compound	symmetry	system	method	remark	E<sub>form</sub> [eV atom⁻¹]	expt.
211 MAX phase Ti<sub>2</sub>AlC	-	-	DFT (LDA)	doubtful: it includes the strain energy of another functional's geometry	-0.79	-
KLiNb<sub>2</sub>O<sub>6</sub>	R3m	R3m atomic arrangement with 70% mixed pairs	SevenNet-l3i5 (machine-learned potential)	-	-2.23	-
Ta<sub>2</sub>O<sub>5</sub>	P-1	-	DFT-PBEsol	-	-2.85	Ta2O5 (phase not stated): formation enthalpy = -488.8 kcal/mol (298 K, combustion calorimetry)
HfZrSi<sub>3</sub>	Cc	-	DFT-r2SCAN	-	-0.56	-
δ-V<sub>2</sub>O<sub>5</sub>	C2/c	-	DFT-r2SCAN	doubtful: it includes the strain energy of another functional's geometry	-2.46	V2O5 (Pmmn): formation enthalpy = -373 kcal/mol (298 K)
WS<sub>2</sub>	P4<sub>2</sub>/mnm	-	DFT-PBE	doubtful: it includes the strain energy of another functional's geometry	-0.39	WS2 (P63/mmc): formation enthalpy = -0.8962 eV/atom (thermochemical tables)
Na2VAlO4	C2/m	spins ferromagnetic	revPBE	doubtful: it includes the strain energy of another functional's geometry	-2.12	-
SrSnMoO<sub>6</sub>	P312	-	DFT-r2SCAN	-	-2.35	-
InGa4P2Sb3	R3m	-	DFT-PBEsol	-	-0.15	-
wurtz-stannite AgCd<sub>2</sub>GaS<sub>4</sub>	-	-	SevenNet-l3i5 (machine-learned potential)	-	-0.58	-
SnGeHf<sub>2</sub>O<sub>8</sub>	Cmm2	-	SevenNet-0+D3(BJ) (machine-learned potential)	-	-2.65	-
SnZnTe<sub>2</sub>	R-3m	-	RPBE	-	-0.24	-
Ga<sub>4</sub>N<sub>3</sub>P	P3m1	-	DFT-PBEsol	-	-0.38	-
Ti<sub>2</sub>Pd<sub>3</sub>	Cmcm	-	DFT-PBE	-	-0.60	-
K<sub>5</sub>SrCaP<sub>3</sub>	I-4m2	-	DFT-PBEsol	doubtful: it includes the strain energy of another functional's geometry	-0.50	-
δ-GaSe	P63mc	-	MACE-MPA-0+D3(BJ) (machine-learned potential)	-	-0.60	GaSe (phase not stated): formation enthalpy = -146.4 kJ/mol (298 K)
Al<sub>2</sub>Cu	P4/mmm	-	DFT-PBE	-	-0.04	Al2Cu (θ, I4/mcm): formation enthalpy = -40.2 kJ/mol
InGa<sub>3</sub>AlP<sub>5</sub>	Imm2	-	DFT-PBEsol	doubtful: it includes the strain energy of another functional's geometry	-0.38	-
TiWO5	Pmm2	-	DFT-r2SCAN	doubtful: it includes the strain energy of another functional's geometry	-2.63	-
demicheleite-(Cl) (BiSCl)	-	-	MACE-MPA-0+D3(BJ) (machine-learned potential)	doubtful: it relaxed to a cell whose proportions differ from the given one's by over 8%	-0.85	formation enthalpy = -208 kJ/mol (give or take 0.023, at 298 K, from decomposition pressures)
Hg<sub>2</sub>TeS	Cm	-	PET-OMat-S (machine-learned potential)	-	-0.13	-
CaPbZr<sub>2</sub>O<sub>6</sub>	P4/mmm	-	DFT-PBE	-	-2.77	-
ZnGeO<sub>2</sub>	Cmc2<sub>1</sub>	-	DFT-PBE	-	-1.16	-
Ta<sub>2</sub>C	Pbcn	-	DFT-PBEsol	-	-0.62	Ta2C (P-3m1): formation enthalpy = -51 kcal/mol (298 K)